monoclinic Ru$_3$Cu$_2$O$_8$ in C2/m, no. 12, (100) facet, 9.4 Å film
functional: r²SCAN+rVV10
surface formation energy: 0.62 J m-2

tetragonal CaSrBa$_2$ in P4mm, no. 99, (110) facet, 13.5 Å film
functional: r2SCAN
electron work function: 2.54 eV

monoclinic Zn$_2$PbCs$_2$S$_4$ in C2/m, no. 12, (010) facet, 4.0 Å film
functional: MACE-MPA-0 (machine-learned potential)
surface formation energy: 0.23 J m-2

BaNi4Ga6 in P-6m2, neutral Ga vacancy (12-fold site), 33-atom cell
functional: r2SCAN
electronic DOS in a window of about ±0.4 eV centered on the Fermi energy: 0.458 states/eV per atom

monoclinic Mn$_4$PAs$_3$ in Pm, no. 6
functional: MACE-MPA-0 (machine-learned potential)
atomic volume: 13.7 Å^3/atom

monoclinic Ni$_5$Co$_3$Ge$_8$ in Pm, no. 6, In-on-Ge substitution (site 2 of 8), 1 in 16
functional: r2SCAN
ΔE$_{sub}$: 0.89 eV

orthorhombic AgCaSb in Pnma, no. 62, (010) facet, 6.8 Å film
functional: PBEsol
surface formation energy: 0.84 J m-2

trigonal AlAgCo$_2$ in P3m1, no. 156, (11$\bar{2}$0) facet, 6.7 Å film
functional: HSE06
remark: doubtful: it includes the strain energy of another functional's geometry
surface formation energy: 1.34 J m-2

tetragonal AlAgO$_2$ in I$\bar{4}$2d, no. 122, neutral native Ag interstitial, 32-atom cell
functional: PBEsol
computed widest gap in the density of states around E$_F$: 0.275 eV
computed energy gap between occupied and unoccupied states: 0.000 eV
experiment: AlAgO2 (Pna21): optical gap = 2.95 eV (at an unstated temperature, on a powder)

rhombohedral Mn$_2$SSe$_2$ in R$\bar{3}$m, no. 166, nanosheet, 1 layer
functional: HSE06
electron work function: 5.91 eV

triclinic Hg$_2$Cu$_4$Ge$_2$Te$_7$S in P1, no. 1
functional: PET-OMAD-S+D3(BJ) (machine-learned potential)
K$_0$: 59 GPa

hexagonal TiZr$_2$HfN$_4$ in P$\bar{6}$m2, no. 187, (11$\bar{2}$0) facet, 7.7 Å film
functional: optB88-vdW
electronic DOS in a window of about ±0.2 eV centered on the Fermi energy: 0.494 states/eV per atom

tetragonal Pt$_4$RhTa$_5$ in P4/mmm, no. 123, neutral Pt on the Rh site, 40-atom cell, from the pure elements
functional: PBEsol
formation enthalpy: -0.50 eV

tetragonal VTiN in P4/nmm, no. 129, (100) facet, 6.0 Å film
functional: BEEF-vdW
surface formation energy: 2.73 J m-2

tetragonal SnCd$_2$SiAs$_4$ in I$\bar{4}$, no. 82
functional: PBEsol
softest optical mode frequency at q = 0 (negative if unstable): 42.37 1/cm

tetragonal GaMg$_4$Ba$_5$ in P4/mmm, no. 123
functional: HSE06
remark: doubtful
electronic DOS in a window of about ±0.2 eV centered on the Fermi energy: 0.655 states/eV per atom

orthorhombic AlInPAs in Pmn2$_1$, no. 31, (100) facet, 8.2 Å film
functional: HSE06@PBE
valence band maximum below the vacuum level: 5.79 eV

CaInVF6 in P312, neutral Cu interstitial, 27-atom cell
functional: HLE17
total spin moment m$_s$ of the cell: 7 μ_B
maximum spin magnetic moment on a single atom: 2.252 μ_B

rhombohedral Zn$_5$HgSe$_6$ in R3, no. 146, neutral Hg on the Se site (site 3 of 4), 24-atom cell
functional: PBEsol
remark: doubtful
total spin moment m$_s$ of the cell: 0.445 μ_B
maximum spin magnetic moment on a single atom: 0.052 μ_B

trigonal Hf$_4$S$_4$Se$_3$Te in P3m1, no. 156, O-on-S substitution (site 1 of 4), 1 in 12
functional: HSE06+D3(BJ)
electronic DOS in a window of about ±0.4 eV centered on the Fermi energy: 0.121 states/eV per atom

WRu3Al2 in P4/mmm
functional: PET-OMat-S (machine-learned potential)
Voigt–Reuss–Hill shear modulus: 100.3 GPa
VRH Young's modulus: 261.2 GPa
C$_{11}$: 308.0 GPa
C$_{12}$: 153.9 GPa
C$_{13}$: 182.0 GPa
C$_{33}$: 334.9 GPa

tetragonal Ir$_2$UGe$_2$ in P4/nmm, no. 129
functional: HISS
remark: not the ground state
net spin moment: 0.47 μB per atom

rhombohedral Al$_3$PtLa$_2$ in R$\bar{3}$m, no. 166, Sn-on-Al substitution, 1 in 12
functional: TM
electronic DOS in a window of about ±0.4 eV centered on the Fermi energy: 0.599 states/eV per atom

orthorhombic InZnZr$_2$ in Pmmm, no. 47, (110) facet, 5.0 Å film
functional: HSE06
remark: doubtful: it includes the strain energy of another functional's geometry
surface formation energy: 1.52 J m-2